Simulation summary

## Lu3Cu3SeS5 [P31m]
PET-OMat-S (machine-learned potential) results
cell volume per atom: 20.1 Å³ per atom

## PtZn7Ag [Fmm2]
DFT (PBEsol) results
cell volume per atom: 14.2 Å³ per atom

## C5H4N2O3S2 [P-1], at 1.5 GPa
rVV10 results
cell volume per atom: 10.2 Å³ per atom
experimental value: C5H4N2O3S2 (P-1) at ambient pressure: volume = 11.38 Å³/atom (293 K, diffraction)

## SnHfGe2 [Pmc21]
DFT (PBEsol) results
cell volume per atom: 23.3 Å³ per atom

## CoCu [Pm-3m]
DFT (r2SCAN) results
cell volume per atom: 11.1 Å³ per atom

## GeC [P3m1]
GFN1-xTB (tight binding) results
remark: doubtful: it relaxed to a cell whose proportions differ from the given one's by over 8%
cell volume per atom: 13.2 Å³ per atom

## matlockite-type BaFCl [P4/nmm]
PET-OMat-S (machine-learned potential) results
cell volume per atom: 24.3 Å³ per atom
experimental value: volume = 23.25 Å³/atom (diffraction)

## HfCuGa2 [Cmcm], at 8 GPa
DFT (r2SCAN) results
cell volume per atom: 14.8 Å³ per atom

## Cd7S5SeTe [R3m]
DFT (PBEsol) results
cell volume per atom: 21.1 Å³ per atom

## Cu3AgPb2Te6 [P1], -1.5% uniaxial strain along [001]
hybrid DFT (HSE06) results
cell volume per atom: 30.8 Å³ per atom

## Ti2NbVSi4 [Pmmm], -3% biaxial strain in the (010) plane
OFR2 results
cell volume per atom: 13.8 Å³ per atom

## Sc2Rh4Cu2B [I4/mmm]
MACE-MPA-0 (machine-learned potential) results
cell volume per atom: 14.0 Å³ per atom

## TiPt3 [Pmmn]
DFT (r2SCAN) results
cell volume per atom: 15.2 Å³ per atom
experimental value: TiPt3 (P-3m1): volume = 14.61 Å³/atom (diffraction)

## Hf2S3Te [C2/m], +2% uniaxial strain along [010]
r2SCAN+D3(BJ) results
cell volume per atom: 24.7 Å³ per atom

## PdPtBi2O8 [P2/m], +1% biaxial strain in the (100) plane
PET-OMAD-S (machine-learned potential) results
cell volume per atom: 12.9 Å³ per atom

## Rh2CuNiAl2 [Cmcm]
PET-OMat-S (machine-learned potential) results
cell volume per atom: 15.6 Å³ per atom

## PbCd2ZnSe4 [P1], P1 order with 54% unlike pairs
DFT (r2SCAN) results
cell volume per atom: 27.7 Å³ per atom

## KNaBeGeCl6 [R3], -1% biaxial strain in the (0001) plane
hybrid DFT (HSE06) results
cell volume per atom: 29.3 Å³ per atom

## Hf2ZrMoN2 [Amm2]
hybrid DFT (HSE06) results
cell volume per atom: 14.5 Å³ per atom

## NaAuH2S2 [Pm]
rev-vdW-DF2 results
cell volume per atom: 17.4 Å³ per atom

## VRhPtPd [P4mm]
hybrid DFT (HSE06) results
cell volume per atom: 14.1 Å³ per atom

## BaAg2Bi4 [Cmmm]
rev-vdW-DF2 results
cell volume per atom: 30.3 Å³ per atom

## AuCu2Ag [I-4m2]
r2SCAN+SOC results
cell volume per atom: 14.5 Å³ per atom

## SrMg2Sb2O8 [R-3]
hybrid DFT (HSE06) results
cell volume per atom: 13.6 Å³ per atom